Computed values

rVV10 gives a sheet of TiSnPtS6 (space group R3) (3 layers) a cleavage energy of 0.41 J/m².
DFT-HSE06 gives a (110)-cut slab of Al3CuFe2 (about 8 Å thick, with manganese in place of the outermost copper) (remark: doubtful) a work function of 4.60 eV.
DFT-r2SCAN gives the (100) surface plane of AgCs3F4 (space group Immm, orthorhombic) (film thickness 8.1 Å) a calculated smallest direct gap of 2.396 eV.
DFT-r2SCAN predicts that K2O (potassium oxide) (space group P4_2/mnm, tetragonal) has a volume of 25.7 Å³ per atom. In experiments on K2O (Fm-3m), the volume is 22.22 Å³/atom (diffraction).
PET-OMAD-S+D3(BJ) (machine-learned potential) gives BiBa2Li8Sb3 (space group Pm, monoclinic) a transverse speed of sound in a polycrystal of 2.265 km/s and an elastic Debye temperature of 263.3 K.
BEEF-vdW gives a neutral Co-on-Ir antisite in MoIr2Co (space group Cmcm) (32-atom cell) a density of states within about 0.4 eV of the Fermi level of 0.849 states/eV per atom, a spin polarisation near the Fermi level of 5.69 %, a net spin moment of the cell of 4.659 μB and a largest spin moment on one atom of 1.081 μB.
optB86b-vdW gives neutral V(Pt) (next to 8 Al, 1 Ni, 4 Pt and 1 Ru) in Al5Ni2Pt2Ru (space group P4mm, tetragonal) (cell size N_atoms = 40) a density of states within about 0.4 eV of the Fermi level of 0.415 states/eV per atom.
DFT-r2SCAN predicts that the (110) surface plane of D03 Fe3Ge (film thickness 8.0 Å) has a magnetic moment of 1.87 μB per atom.
WC gives Ni7PdFe4 (space group P-1, triclinic) a density of states within about 0.4 eV of the Fermi level of 0.974 states/eV per atom, a spin polarisation near the Fermi level of -62.41 % and a largest spin moment on one atom of 2.746 μB.
DFT-HSE06 gives Ge2SnF8 (space group C2/m, monoclinic) a calculated widest gap near the Fermi level of 4.676 eV and a calculated gap between filled and empty levels of 4.676 eV.
DFT-PBEsol gives Ge(Al) (next to 8 Al and 4 Mg) in Al2Mg (space group Fddd, orthorhombic) (1/16 substitution) a substitution energy of -0.02 eV.
DFT-r2SCAN predicts that P(C) in Rh6Mg2C (space group Fm-3m, cubic) (1/4 substitution) has a substitution energy of -1.25 eV.